Task: estimate the PET-MAD-S 1.6 (machine-learned potential) result for InBP2 in P-4m2.
Answer: Voigt–Reuss–Hill shear modulus 58.02 GPa, polycrystalline Young's modulus (Hill) 146.3 GPa, elastic tensor component C11 175.9 GPa, elastic tensor component C12 45.43 GPa, elastic tensor component C13 69.35 GPa and elastic tensor component C33 205.0 GPa

Q: What does PBEsol give for TaPO in No. 14?
A: The E_f is -1.46 eV per atom.

Q: What does optB88-vdW give for NbSiC2 in P63mc?
A: The min. optical phonon freq. at Γ (imag. as negative) is 81.81 cm^-1.

Task: estimate the PBEsol result for copper in No. 225 (remark: doubtful).
Answer: ΔE (vs. I4/mmm phase) -40.21 meV atom⁻¹

Q: What does PBE give for the barium strontium zirconium oxide BaSrZr2O6 in No. 38 (remark: without LO-TO splitting)?
A: The highest Γ-point phonon frequency is 728 cm^-1.

Task: estimate the PBE result for Li2Pd intermetallic in No. 191.
Answer: DOS near E_F (about ±0.2 eV) 0.242 states/eV per atom and average v_F 8.360 10⁵ m/s

Q: What does rev-vdW-DF2 give for MgSnO2 in P4/nmm?
A: The volume is 14.9 A^3/atom.

Q: What does PBEsol give for Co2GeSi in No. 11?
A: The magnetic moment is 0.06 μB per atom.

Q: What does PBE give for an atomically thin sheet of tantalum diselenide (-0.75% uniaxial strain along a shortest lattice vector)?
A: The mean nearest-neighbour (NN) spacing is 2.610 Å, the z_max − z_min of the atomic positions is 3.360 Å, the minimum first-shell coordination distance d_min of Se is 2.610 Å, the maximum first-shell bond length around selenium is 2.617 Å and the transverse in-plane strain ε_trans is 0.252 %.

Task: estimate the EAM (force field) result for TiW3 intermetallic in No. 10 (+1.5% uniaxial strain along [001], other dimensions held).
Answer: strain energy 4.322 meV atom⁻¹ and uniaxial normal stress (compression negative) 5.579 GPa

Q: What does PBEsol give for TiCo2Hg intermetallic in No. 225?
A: The average v_F is 2.766 10⁵ m/s.

Q: What does PBE give for LaZn2InAs in P4/nmm?
A: The a-axis lattice constant is 4.705 Å, the lattice parameter c is 10.09 Å, the crystallographic density D_x is 6.833 g/cc and the mean nearest-neighbour (NN) spacing is 2.765 Å.

Q: What does LDA give for LiZnGa2 intermetallic in No. 10?
A: The theoretical E_g is 0.00 eV.

Q: What does revPBE give for rhombohedral barium titanium oxide (+3% uniaxial strain along [0001], other dimensions held) (remark: doubtful)?
A: The direction-averaged hole mass m_h (harmonic mean) is 1.269 m0.

Task: estimate the PBE+U result for GdRh2Pt2 intermetallic in No. 70.
Answer: a-axis lattice constant 5.162 Å, b-axis lattice constant 10.34 Å and lattice parameter c 14.45 Å

Task: estimate the PBEsol result for the potassium niobium oxide K3NbO8 in No. 121 (+2% biaxial strain in the (110) plane, other dimensions held) (remark: doubtful).
Answer: direction-averaged hole mass m_h (harmonic mean) 3.809 m0

Task: estimate the PBE result for the tungsten molybdenum oxide W2MoO9 in No. 65 (at 5 GPa).
Answer: a-axis lattice constant 7.385 Å, b-axis lattice constant 12.76 Å, lattice parameter c 3.800 Å, crystallographic density D_x 5.636 g/cc and mean nearest-neighbour (NN) spacing 1.900 Å

Q: What does GFN1-xTB (tight binding) give for AlGa2BAs4 in No. 156 (-1.5% uniaxial strain along [1-100])?
A: The min. optical phonon freq. at Γ (imag. as negative) is 30.37 cm^-1.

Task: estimate the SCAN result for a sheet of NiCl2.
Answer: magnetic moment 0.67 μB per atom

Experiment gives unstrained TaTe2 (C2/m) a volume of 26.32 Å³/atom (diffraction).
Q: What does rev-vdW-DF2 give for monoclinic tantalum ditelluride in No. 12 (-1.5% biaxial strain in the (001) plane)?
A: The volume is 25.7 A^3/atom.

Q: What does PBEsol give for the lithium niobium copper oxide Li4NbCu3O8 in No. 12 (+4.5% biaxial strain in the (001) plane)?
A: The maximum first-shell bond length around oxygen is 2.238 Å and the lattice strain perpendicular to the (001) planes is -2.534 %.

Q: What does TPSS give for hexagonal NiFeGe?
A: The DOS near E_F (about ±0.2 eV) is 0.972 states/eV per atom, the spin polarization near the Fermi level is -58.94 % and the maximum local spin moment is 2.430 μB.

Q: What does PET-OMat-S (machine-learned potential) give for Ni3Ag3Sn2 in Pmm2?
A: The volume is 16.1 A^3/atom.

Q: What does PBE give for GaHgS2Cl in No. 10 (on the lattice of CdGaS2Cl)?
A: The mean nearest-neighbour (NN) spacing is 2.496 Å and the average distance from the Hg site to its 6 nearest neighbors is 2.732 Å.

Task: estimate the rev-vdW-DF2 result for ScGe2SbS5 in No. 156 (+1% biaxial strain in the (0001) plane).
Answer: a-axis lattice constant 3.846 Å, lattice parameter c 15.20 Å, crystallographic density D_x 4.028 g/cc, mean nearest-neighbour (NN) spacing 2.639 Å, minimum first-shell coordination distance d_min of S 2.518 Å and maximum first-shell bond length around sulfur 2.934 Å

Task: estimate the PBE result for RuNiCu in Fmm2.
Answer: volume 12.6 A^3/atom

Q: What does PBEsol give for HfTi5N6 in C2/m (-1.6% uniaxial strain along [100])?
A: The volume is 9.6 A^3/atom.

Task: estimate the r2SCAN result for Ga2InSc2Y2N7 in No. 44 (+2% biaxial strain in the (010) plane, other dimensions held).
Answer: theoretical E_g^dir 1.428 eV

Q: What does SevenNet-0 (machine-learned potential) give for the strontium scandium niobium oxide Sr2ScNbO6 in No. 123?
A: The bulk modulus B is 146 GPa.

Task: estimate the PET-MAD-S 1.6 (machine-learned potential) result for niobium phosphide in No. 109 (-1.5% uniaxial strain along [001]).
Answer: min. optical phonon freq. at Γ (imag. as negative) 180.2 cm^-1

Task: estimate the SCAN result for the cobalt nickel silicide Co3Ni2Si10 in No. 139 (remark: doubtful: it includes the strain energy of another functional's geometry).
Answer: E_f -0.44 eV per atom

Experimentally, unstrained SiC (2H, P63mc) has a band gap of 3.2 eV.
Q: What does HSE06@PBE give for 2H-SiC in P63mc (+2% biaxial strain in the (11-20) plane)?
A: The theoretical E_g is 3.07 eV.